Simulation summary

HSE06@PBE predicts that Li2TaNbO6 (C2) (+1.5% biaxial strain in the (001) plane, other dimensions held) has a calculated smallest direct gap of 5.814 eV.
When YTaO4 (C2/c) is measured, the optical gap is 5.0 eV (single crystal, absorption edge from Tauc plots of polarized transmittance). HSEsol predicts that YTaO4 (P-4m2, #115) has a calculated smallest direct gap of 4.223 eV.